Computed values

[PBEsol] C4Nb3Ta (space group R-3m): lattice parameter along the a axis = 3.144 Å, c-axis length = 30.84 Å, ρ_calc = 9.583 g/cm³, average nearest-neighbor distance = 2.220 Å, shortest nearest-neighbor distance = 2.214 Å
[PBE] Sb4S3Te3, Cl substituting for S (5-fold site) in a sheet, 1 in 6: lattice parameter along the a axis = 4.235 Å, lattice constant b = 7.401 Å, z_max − z_min of the atomic positions = 7.245 Å, average distance from the dopant site to its 5 nearest neighbors = 3.117 Å, per-atom area change ΔA/A_0 = 4.953 %
[PBEsol] Cd2ZnTe3 (space group I-4m2): lattice parameter along the a axis = 4.478 Å, c-axis length = 19.20 Å
[PBEsol] MoN3W2 (space group R32): lattice parameter along the a axis = 4.931 Å, c-axis length = 8.581 Å
[PBE] manganese phosphide (MnP), (100) surface slab, thickness: approx. 8 Å: lattice parameter along the a axis = 3.159 Å, lattice constant b = 5.844 Å, average nearest-neighbor distance = 2.294 Å, z_max − z_min of the atomic positions = 7.247 Å
[r2SCAN] palladium silicide (Pd2Si) (space group P31m), bismuth-on-silicon substitution (site 2 of 2), 1 out of 9: lattice parameter along the a axis = 6.590 Å, c-axis length = 3.544 Å, average distance from the dopant site to its 9 nearest neighbors = 2.679 Å, volumetric strain based on volume per atom = 4.654 %
[PBE] Li3Al2 (space group R-3m), Pb substituting for Al, 1 in 14: lattice parameter along the a axis = 4.480 Å, c-axis length = 14.19 Å, average distance from the dopant site to its 14 nearest neighbors = 3.024 Å, volumetric strain based on volume per atom = 2.057 %
[PBE] FeMnTe2 (space group P-3m1): lattice parameter along the a axis = 4.163 Å, c-axis length = 5.341 Å, ρ_calc = 7.582 g/cm³, average nearest-neighbor distance = 2.677 Å, shortest nearest-neighbor distance = 2.670 Å
[PBE] molybdenum digermanide (MoGe2), (001) surface slab, thickness: approx. 12 Å: lattice parameter along the a axis = 3.336 Å, average nearest-neighbor distance = 2.682 Å, z_max − z_min of the atomic positions = 10.97 Å
[r2SCAN] K2NaAlF6 (space group Fm-3m): lattice parameter along the a axis = 8.084 Å, ρ_calc = 3.045 g/cm³, average nearest-neighbor distance = 2.065 Å, shortest nearest-neighbor distance = 1.812 Å [experiment: a = 8.122 Å (cubic elpasolite), density 2.99 g/cm³ (elpasolite, measured specific gravity)]
[PBE] rutile tin dioxide (space group P42/mnm): lattice parameter along the a axis = 4.832 Å, c-axis length = 3.242 Å [experiment: a = 4.738, c = 3.187 Å (tetragonal)]
[PBEsol] Pt3PdGeSi3 (space group Pm), Al substituting for Si (next to 1 Pd, 5 Pt and 2 Si), 1 in 12: lattice parameter along the a axis = 5.600 Å, lattice constant b = 3.605 Å, c-axis length = 6.002 Å, average distance from the dopant site to its 8 nearest neighbors = 2.653 Å, volumetric strain based on volume per atom = 0.133 %
[PBE] tantalum disulfide (TaS2), atomically thin sheet, with +4% equibiaxial strain applied in the sheet plane: lattice parameter along the a axis = 3.475 Å, z_max − z_min of the atomic positions = 3.049 Å
[rev-vdW-DF2] BN (space group Fmm2): lattice parameter along the a axis = 2.514 Å, lattice constant b = 6.597 Å, c-axis length = 4.348 Å, ρ_calc = 2.286 g/cm³, average nearest-neighbor distance = 1.450 Å, average layer-to-layer distance = 3.299 Å [experiment: BN (cubic (borazon), F-43m): density 3.45 g/cm³ (single crystal)]
[PBEsol] Al2Cd (space group Immm): lattice parameter along the a axis = 2.880 Å, lattice constant b = 4.171 Å, c-axis length = 9.150 Å, ρ_calc = 5.027 g/cm³, average nearest-neighbor distance = 2.880 Å, shortest nearest-neighbor distance = 2.880 Å
[PBE] TiAl3-type Pd3Ta: lattice parameter along the a axis = 3.926 Å, c-axis length = 8.062 Å, ρ_calc = 13.37 g/cm³, average nearest-neighbor distance = 2.776 Å, shortest nearest-neighbor distance = 2.776 Å [experiment: a = 3.88, c = 7.978 Å (D022)]
[r2SCAN] Ge6HfTa2 (space group C222): lattice parameter along the a axis = 5.013 Å, lattice constant b = 8.642 Å, c-axis length = 6.830 Å, ρ_calc = 10.96 g/cm³, average nearest-neighbor distance = 2.676 Å, shortest nearest-neighbor distance = 2.653 Å
[PBE] Ba6GeO10Si (space group I-42m): lattice parameter along the a axis = 7.426 Å, c-axis length = 11.57 Å
[PBE] Si4TaW (space group C2/m), titanium-on-tantalum substitution, 1 out of 6: lattice parameter along the a axis = 8.658 Å, lattice constant b = 3.249 Å, c-axis length = 6.514 Å, average distance from the dopant site to its 10 nearest neighbors = 2.659 Å, volumetric strain based on volume per atom = -0.293 %
[PBEsol] Cu2InGaO4 (space group P2/m): lattice parameter along the a axis = 5.450 Å, lattice constant b = 3.127 Å, c-axis length = 6.015 Å
[PBEsol] AuCuSn2 (space group P-3m1), mercury-on-gold substitution, x_Hg = 25%: lattice parameter along the a axis = 4.271 Å, c-axis length = 5.253 Å, average distance from the dopant site to its 8 nearest neighbors = 2.860 Å, volumetric strain based on volume per atom = 2.241 %
[PBE] GaIn3O6 (space group R3), cerium-on-indium substitution (site 3 of 3), x_Ce = 16.7%: lattice parameter along the a axis = 5.524 Å, c-axis length = 14.68 Å, average distance from the dopant site to its 6 nearest neighbors = 2.341 Å, volumetric strain based on volume per atom = 4.225 %
[PBE] orthorhombic palladium monogermanide, silicon-on-germanium substitution, x_Si = 25%: lattice parameter along the a axis = 5.839 Å, lattice constant b = 3.512 Å, c-axis length = 6.322 Å, average distance from the dopant site to its 8 nearest neighbors = 2.637 Å, volumetric strain based on volume per atom = -2.289 %
[PBE] MoPRu (space group P31m): lattice parameter along the a axis = 6.063 Å, c-axis length = 3.879 Å
[PBEsol] O8Si3Ti (space group Cmmm): lattice parameter along the a axis = 6.028 Å, lattice constant b = 6.124 Å, c-axis length = 5.513 Å
[PBE] AlAs3Ga2 (space group I-4m2): lattice parameter along the a axis = 4.077 Å, c-axis length = 17.22 Å, ρ_calc = 4.539 g/cm³, average nearest-neighbor distance = 2.490 Å, shortest nearest-neighbor distance = 2.484 Å
[PBEsol] C2NbSi (space group R3m), aluminum-on-silicon substitution, 1 out of 7: lattice parameter along the a axis = 3.212 Å, c-axis length = 16.48 Å, average distance from the dopant site to its 4 nearest neighbors = 2.051 Å, volumetric strain based on volume per atom = 1.022 %
[PBE] PdAu (space group P4/nmm): lattice parameter along the a axis = 2.870 Å, c-axis length = 8.070 Å, ρ_calc = 15.16 g/cm³, average nearest-neighbor distance = 2.822 Å, shortest nearest-neighbor distance = 2.788 Å
[r2SCAN] MoN2Nb (space group P-6m2): lattice parameter along the a axis = 2.915 Å, c-axis length = 11.38 Å
[r2SCAN] SrS2 (space group I4/mcm): lattice parameter along the a axis = 6.128 Å, c-axis length = 7.683 Å [experiment: a = 6.095, c = 7.616 Å (cell quoted from ICSD entry 642)]
[r2SCAN] In4PSb3 (space group P-43m): lattice parameter along the a axis = 6.392 Å
[PBEsol] Al3Ru2 (space group I4/mmm): lattice parameter along the a axis = 3.071 Å, c-axis length = 14.26 Å, ρ_calc = 6.989 g/cm³, average nearest-neighbor distance = 2.538 Å, shortest nearest-neighbor distance = 2.512 Å